Computed values

When Ba2CrO3F (100) (space group #129) (film thickness 3.9 Å) is calculated with HSE06 hybrid DFT, the EA is 1.13 eV.
We ran GGA-PBEsol on Ba3In2As3P (space group #8) and found that its density of electronic states g(E) within roughly 0.4 eV on either side of the Fermi level is 0.128 states/eV per atom and its excess enthalpy over a mechanical mixture of C2/m Ba3In2As4 and C2/m Ba3In2P4 is 11.97 meV per atom.
We ran r²SCAN+rVV10 on the neutral Ti vacancy in Ti2V11 (space group #166) (V-rich limit, 52-atom supercell) and found that its formation energy is 4.15 eV.
When InBi (010) (space group #59) (film thickness 14.1 Å) is calculated with GGA-PBEsol, the work function Φ is 3.99 eV.
When the (101) surface of Hf3Mn2Pd (space group P4/mmm) (9.0 Å film) is calculated with GGA-PBEsol, the work function Φ is 3.75 eV.
We ran r²SCAN+SOC on Si replacing Sb (site 3 of 4) in In5Ga2Sb7 (space group #119) (1/14 substitution) (remark: doubtful: it includes the strain energy of another functional's geometry) and found that its ΔE_sub is 1.18 eV.
When Cd substituting for Li in LiBeSb (space group Cmc21) (1 in 8) is calculated with r²SCAN+SOC, the ΔE_sub is 2.64 eV.
We ran MS0 on Cd replacing Pt in damiaoite (PtIn2) (dopant: Cd, 12.5%) and found that its density of electronic states g(E) within roughly 0.4 eV on either side of the Fermi level is 0.390 states/eV per atom.
We ran vdW-DF2 on La2Ag3CuSn4 (space group #115) and found that its density of electronic states g(E) within roughly 0.4 eV on either side of the Fermi level is 0.415 states/eV per atom.
When ZnMg3S4 (space group #42) is calculated with PET-OMat-S+D3(BJ) (machine-learned potential), the cell volume per atom is 21.5 Å³/atom.
When TlFeBr3 (001) (space group #62) (film thickness 15.1 Å) is calculated with r²SCAN+rVV10, the maximum local spin moment is 3.605 Bohr magnetons.
When a neutral Li interstitial in HfTi2O6 (space group #1) (supercell of 36 atoms) is calculated with TASK, the net spin magnetic moment per cell is 1 Bohr magnetons and the maximum local spin moment is 0.752 Bohr magnetons.
We ran r²SCAN+SOC on the (110) surface of LaYRhCu (space group F-43m) (4.9 Å film) and found that its work function Φ is 2.62 eV.
When RuSn8 (space group #189) is calculated with HISS, the calculated energy band gap is 0.00 eV.
We ran rMS-RPBEl on a (100)-oriented film of Ta4Ga2C (~7 Å thick, indexed on the ordered crystal's axes, outermost Ta replaced by Zr) and found that its calculated energy band gap is 0.00 eV.
We ran GGA-PBEsol on the neutral Ta vacancy (site 2 of 2) in TaNbC2 (space group #2) (supercell of 32 atoms) and found that its density of electronic states g(E) within roughly 0.4 eV on either side of the Fermi level is 0.319 states/eV per atom.
We ran GGA-PBEsol on TiTaC (11-20) (space group #156) (film thickness 4.6 Å) and found that its work function Φ is 3.65 eV.
We ran HSE06 hybrid DFT on neutral antisite Mo on the Se sublattice (site 4 of 4) in NbWMo2Se8 (space group #44) (supercell of 24 atoms) and found that its density of electronic states g(E) within roughly 0.4 eV on either side of the Fermi level is 0.049 states/eV per atom.
We ran r2SCAN meta-GGA on neutral antisite Zr on the Sc sublattice in ScZrSnC (space group #187) (supercell of 32 atoms) and found that its average outward breathing displacement of the defect's nearest neighbours is -0.023 angstrom and its maximum host-atom displacement Δr_max is 0.025 angstrom.
When the neutral Sc vacancy in ScFeZn4 (space group #216) (24 atoms per supercell, pure elements as reference) is calculated with PET-OMat-S (machine-learned potential), the formation energy is 2.86 eV.
When Ag replacing Rh in RhAl5 (space group #140) (dopant: Ag, 25%) is calculated with PBEsol+DMFT, the max. long-lived d moment (PM state) is 0.031 Bohr magnetons and the maximum instantaneous local moment of a d shell is 1.113 Bohr magnetons.
When Cr4PtRh11 (space group I4/mmm) is calculated with vdW-DF-cx, the density of electronic states g(E) within roughly 0.4 eV on either side of the Fermi level is 1.055 states/eV per atom, the spin polarization around the Fermi energy is 32.74 % and the maximum local spin moment is 2.039 Bohr magnetons.
When O replacing F in PrSF (space group #129) (dopant: O, 25%) is calculated with r2SCAN meta-GGA, the net spin magnetic moment per cell is 7.029 Bohr magnetons and the maximum local spin moment is 1.754 Bohr magnetons.
We ran SOGGA on Ti2Co3Si (10-10) (space group #194) (film thickness 12.4 Å) and found that its work function Φ is 4.18 eV.
When Mo2S3Se (space group #160) is calculated with HSE06+D3(BJ), the calculated largest spacing between adjacent energy levels near the Fermi level is 0.600 eV and the calculated energy gap between occupied and unoccupied states is 0.600 eV. Experimentally, Mo2S3Se (alloy, P63/mmc) has an optical gap of 1.79 eV (1 layer, photoluminescence).
When Nb6CN2 (space group #162) is calculated with HSE06 hybrid DFT (remark: doubtful: it includes the strain energy of another functional's geometry), the heat of formation is -0.93 eV per atom.
When a nanosheet of TiSnPtS6 (space group #146) (3-layer) is calculated with HSEsol, the effective mass of electrons is 0.95 m₀.
We ran HSE06 hybrid DFT on Ca2Pd2Au3 (space group #12) and found that its calculated energy band gap is 0.00 eV.
We ran DFT-LDA on RbBi2Br7 (space group #2) and found that its calculated energy band gap is 2.62 eV.
We ran r2SCAN meta-GGA on the neutral Pd vacancy (site 3 of 5) in HfPd14Ag (space group #123) (32 atoms per supercell, pure elements as reference) and found that its formation energy is 1.46 eV.
When tetragonal CsAgCl2 (100) (film thickness 7.4 Å) is calculated with HSE06 hybrid DFT, the calculated smallest valence-to-conduction band gap at the same k-point is 4.152 eV.
When the (001) surface of Mo2VO6 (space group P42/mnm) (4.2 Å film) is calculated with BEEF-vdW, the maximum local spin moment is 2.411 Bohr magnetons.